Calculated properties

Q: What does r²SCAN+rVV10 give for CsHgPaBr6 (No. 163)?
A: The volume per atom is 41 Å³ per atom.

Q: What does r²SCAN+U+rVV10 give for IrVI6 (No. 162)?
A: The distance between the nearest iridium and iodine atoms is 2.69 Å and the distance between the nearest vanadium and iodine atoms is 2.76 Å.

Task: estimate the DFT (r2SCAN) result for cubic rubidium cadmium fluoride (No. 221).
Answer: bulk/shear modulus ratio 2.49, longitudinal acoustic velocity 4.53 km/s, shear-wave speed c_s 2.32 km/s, Debye-averaged speed of sound 2.60 km/s, Θ_D 299 K and minimum lattice thermal conductivity κ_min 0.76 W/m·K
Experiment gives it a longitudinal speed of sound of 4.387 km/s (cubic perovskite, 298 K, Hill average of single-crystal elastic constants, ultrasonic pulse), a transverse speed of sound of 2.274 km/s (perovskite (cubic), 298 K, Hill average from single-crystal constants, ultrasonic pulse) and a Debye temperature of 294.5 K (perovskite (cubic), 298 K, from elastic constants, from room-temperature elastic constants, Hill average).

Q: What does DFT (r2SCAN) give for Ti3Rh2Pt (No. 123)?
A: The largest spin magnetic moment in an atom-centered sphere is 0.53 μB.

Task: estimate the DFT (r2SCAN) result for Ni3GaB (P63/mmc).
Answer: Ga quadrupolar coupling constant C_Q (absolute value) 45.3 MHz, highest nuclear quadrupole resonance frequency of gallium 22.7 MHz, zz component of the B electric-field-gradient tensor in its principal axis system 0.79 ×10²¹ V/m², EFG asymmetry (B) 0.00, B quadrupolar coupling constant C_Q (absolute value) 0.777 MHz and highest nuclear quadrupole resonance frequency of boron 0.388 MHz

Q: What does hybrid DFT (HSE06) give for Ni(NH3)2Br2 (C2/m)?
A: The computed band gap E_g is 3.9 eV.

Q: What does DFT (r2SCAN) give for Ag2TaV2S6 (P-1)?
A: The magnetic moment is 0.0 μB per atom.

Q: What does DFT (r2SCAN) give for Na3LiNp2O6 (P-1)?
A: The computed band gap E_g is 1.3 eV.

Q: What does r²SCAN shifted to the HSE06 gap give for K5Li2EuF10 (Pnma)?
A: The long-wavelength refractive index is 1.39, the high-frequency dielectric constant is 1.94, the n(589 nm) is 1.40, the Δn(λ → ∞) is 0.001, the double refraction for 589 nm light is 0.001 and the reciprocal dispersive power is 130.

Task: estimate the DFT (r2SCAN) result for YCuAu4Ga2 (No. 166) (remark: metallic, and in good metals electrons carry most of the heat).
Answer: bulk/shear modulus ratio 4.09, longitudinal acoustic velocity 3.42 km/s, shear-wave speed c_s 1.47 km/s, Debye-averaged speed of sound 1.66 km/s, Θ_D 189 K and minimum lattice thermal conductivity κ_min 0.51 W/m·K

Q: What does DFT (r2SCAN) give for TaNbRh2Sn2 (No. 6)?
A: The effective mass of electrons along the ab-plane normal is 0.25 m₀, the m_e* along b is 0.35 m₀ and the a-axis electron effective mass is 0.35 m₀.

Task: estimate the DFT (r2SCAN) result for RbNaReH9 (No. 62).
Answer: zz component of the Rb electric-field-gradient tensor in its principal axis system 2.02 ×10²¹ V/m², EFG asymmetry (Rb) 0.51, Rb quadrupolar coupling constant C_Q (absolute value) 6.53 MHz, highest nuclear quadrupole resonance frequency of rubidium 3.40 MHz, zz component of the Na electric-field-gradient tensor in its principal axis system -0.142 ×10²¹ V/m² and EFG asymmetry (Na) 0.77

Q: What does r²SCAN+U give for Sr2FeWO6 (strontium iron tungstate) (No. 2)?
A: The Weiss temperature is -12 K.

Task: estimate the DFT (r2SCAN) result for Ba2Zn7Al (No. 115).
Answer: B_0 45 GPa

Q: What does r²SCAN + SOC give for K2Hg(BrO3)2(NO3)2 (Pnnm)?
A: The spin-orbit-induced spin splitting in the valence band is 0.00 meV, the α (VB spin splitting) is 0.00 eV Å, the spin splitting Δ_CB is 0.00 meV and the linear spin-splitting coefficient of the conduction band is 0.00 eV Å.

Q: What does DFT (r2SCAN) give for ZrSbH (No. 187)?
A: The Sb quadrupolar coupling constant C_Q (absolute value) is 10.8 MHz, the highest nuclear quadrupole resonance frequency of antimony is 3.23 MHz, the zz component of the H electric-field-gradient tensor in its principal axis system is -0.47 ×10²¹ V/m², the EFG asymmetry (H) is 0.00, the H quadrupolar coupling constant C_Q (absolute value) is 0.032 MHz and the highest nuclear quadrupole resonance frequency of hydrogen is 0.024 MHz.

Q: What does r²SCAN+rVV10 give for CsBSe2 (No. 15)?
A: The volume per atom is 29 Å³ per atom.

Q: What does DFT (r2SCAN) give for the 121Sb nuclear gamma resonance (NGR) spectrum of Rh4SnSb (No. 63)?
A: The Sb isomer shift δ (vs. InSb) is 2.15 mm/s, the Sb quadrupole interaction eQV_zz is -9.38 mm/s, the zz component of the Sb electric-field-gradient tensor in its principal axis system is 21.4 ×10²¹ V/m² and the EFG asymmetry (Sb) is 0.40.

Q: What does DFT (r2SCAN) give for AuRh2Te4 (No. 12)?
A: The 5d orbital population per Au atom (occupied states) is 9.7, the centre of gravity of the occupied Au 5d states with respect to the Fermi energy is -4.57 eV, the 4d orbital population per Rh atom (occupied states) is 8.4, the centre of gravity of the occupied Rh 4d states with respect to the Fermi energy is -2.68 eV, the 5s orbital population per Te atom (occupied states) is 1.8 and the centre of gravity of the occupied Te 5s states with respect to the Fermi energy is -11.83 eV.

Q: What does DFT (r2SCAN) give for BiAsO3 (No. 14)?
A: The hole effective mass at 4° from the c axis is 1.0 m₀, the b-axis hole mass m_h,b is 2.3 m₀ and the hole effective mass at 4° from the a* axis is 5.0 m₀.

Q: What does hybrid DFT (HSE06) give for chalcopyrite BeGeN2?
A: The computed band gap E_g is 4.5 eV.
As measured, BeGeN2 (Pmc21) has a band gap of 4.9 eV (powder, diffuse reflectance).

Task: estimate the DFT (r2SCAN) result for Eu2(HPO3)3 (No. 2).
Answer: 3p orbital population per P atom (occupied states) 1.4, phosphorus 3p band centre (filled states only, valence band top at zero) -5.11 eV, 2p orbital population per O atom (occupied states) 4.9 and oxygen 2p band centre (filled states only, valence band top at zero) -2.56 eV

Q: What does DFT (r2SCAN) give for ZrCoGa2 (I4mm)?
A: The largest spin magnetic moment in an atom-centered sphere is 0.46 μB, the average spin splitting within 1 eV below the valence band maximum is 0.017 eV, the avg. spin splitting (CBM to CBM + 1 eV) is 0.013 eV, the maximum spin polarisation of the current is 9 % and the energy of the lowest competing magnetic order relative to the lowest altermagnetic order is 0.1 meV per magnetic atom.

Q: What does DFT (r2SCAN) give for La2Ru3Ir (No. 166)?
A: The unscreened free-carrier plasma energy ħω_p is 3.25 eV, the minimum unscreened ħω_p over polarizations is 2.96 eV, the first (lowest) plasmon energy is 10.90 eV, the −Re(ε)/Im(ε) at a wavelength of 633 nm is 0.38, the fraction of incident sunlight absorbed by an opaque specimen is 33 % and the VLT (10 nm film) is 18 %.

Task: estimate the DFT (r2SCAN) result for Sn2Ta2O7 (No. 227).
Answer: ΔE(VB1–VB2) 0.00 eV

Q: What does r²SCAN+rVV10 give for CsK2PuI6 (No. 146)?
A: The absolute value of the spin moment μ_S at the Pu site (SOC included) is 4.76 μB and the total spin magnetization with SOC is 4.86 μB per formula unit.

Q: What does DFT (r2SCAN) give for ZrNiSiP (P4/nmm)?
A: The wavelength at the reflectance minimum is 520 nm and the minimum reflectance of the dip is 44 %.

Task: estimate the r²SCAN+U shifted to the HSE06 gap result for Ti2O3 (titanium(III) oxide) (No. 9).
Answer: refractive index at 589 nm at 32° to the c axis 2.70, principal refractive index at 589 nm (3° from b) 2.98 and refractive index at 589 nm in a direction 31° from the a axis 3.03

Q: What does r²SCAN+rVV10 shifted to the HSE06 gap give for Cs2Sc2PaTe6 (No. 12)?
A: The computed blueshift of the absorption onset from the bandgap is 0.38 eV, the direct-transition absorption onset at α = 10 × 10⁴ cm⁻¹ is 3.45 eV, the α_dir(589 nm) is 1.6 per μm and the maximum theoretical PV efficiency for a 0.5-micrometer-thick absorber (direct absorption only) is 11.7 %.

Task: estimate the DFT (r2SCAN) result for ScAuAl2 (No. 63).
Answer: 11 component of the elastic stiffness tensor in Voigt notation 210 GPa, 12 component of the elastic stiffness tensor in Voigt notation 56.9 GPa, 13 component of the elastic stiffness tensor in Voigt notation 95.9 GPa, 22 component of the elastic stiffness tensor in Voigt notation 222 GPa, 23 component of the elastic stiffness tensor in Voigt notation 71.2 GPa and 33 component of the elastic stiffness tensor in Voigt notation 148 GPa

Q: What does DFT (r2SCAN) give for CoPd2Pt5 (No. 69)?
A: The absolute value of the spin moment μ_S at the Co site (SOC included) is 2.32 μB, the absolute value of the spin moment μ_S at the Pd site (SOC included) is 0.22 μB, the absolute value of the spin moment μ_S at the Pt site (SOC included) is 0.29 μB and the total spin magnetization with SOC is 4.06 μB per formula unit.

Task: estimate the DFT (r2SCAN) result for Ni2PdS4 (No. 227) (remark: metallic, and in good metals electrons carry most of the heat).
Answer: bulk/shear modulus ratio 3.55, longitudinal acoustic velocity 5.58 km/s, shear-wave speed c_s 2.52 km/s, Debye-averaged speed of sound 2.85 km/s, Θ_D 337 K and minimum lattice thermal conductivity κ_min 0.93 W/m·K